tetragonal rutile VO₂ by MACE-MPA-0 (machine-learned potential) (remark: doubtful: it relaxed to a cell whose proportions differ from the given one's by over 8%) -> volume 10.3 Å³ per atom [lab value: volume = 9.77 Å³/atom (diffraction)]
YAl₃N₄ (space group Pmmm) by DFT-LDA -> volume 9.8 Å³ per atom
Be₂LaYO₅ (space group Cc) by SevenNet-l3i5 (machine-learned potential) -> volume 11.1 Å³ per atom
W₂B (space group I4/mcm) by SevenNet-l3i5 (machine-learned potential) -> volume 12.5 Å³ per atom [lab value: volume = 12.26 Å³/atom (diffraction)]
CdHgTe₂ (space group R3m) by PET-OMAD-S (machine-learned potential) -> volume 34.4 Å³ per atom
beta-Sn₃N₄ by PET-MAD-S 1.6 (machine-learned potential) -> volume 16.8 Å³ per atom
ZrSnHf4O12 (space group I222) by DFT (PBEsol) -> volume 24.5 Å³ per atom
MgZnSSe (space group P3m1) by DFT (PBE) -> volume 23.4 Å³ per atom
Co₂NiPt₂CuAl₆ (space group Pmm2) by DFT (PBEsol) -> volume 12.7 Å³ per atom
BaSrRhO4 (space group I4mm) by r²SCAN+rVV10 (remark: doubtful) -> volume 14.3 Å³ per atom
ZrTiS₆ (space group Pm) by PET-MAD-S 1.6+D3(BJ) (machine-learned potential) -> volume 19.6 Å³ per atom
2H-AlP by PET-OMAD-S+D3(BJ) (machine-learned potential) -> volume 20.0 Å³ per atom
P-Cu₂WS₄ by PET-OMAD-S+D3(BJ) (machine-learned potential) -> volume 19.5 Å³ per atom
hexagonal-diamond Ge (space group P6₃/mmc) by DFT (PBE) -> volume 24.1 Å³ per atom [lab value: Ge (Fd-3m): volume = 22.64 Å³/atom (298 K, diffraction)]
SrMn₂As₂ (space group P3̄m1) by DFT (PBEsol) (remark: not the ground state) -> volume 19.6 Å³ per atom
HfSn₂S₅Se (space group Cm) by PBE+D3(BJ) -> volume 22.9 Å³ per atom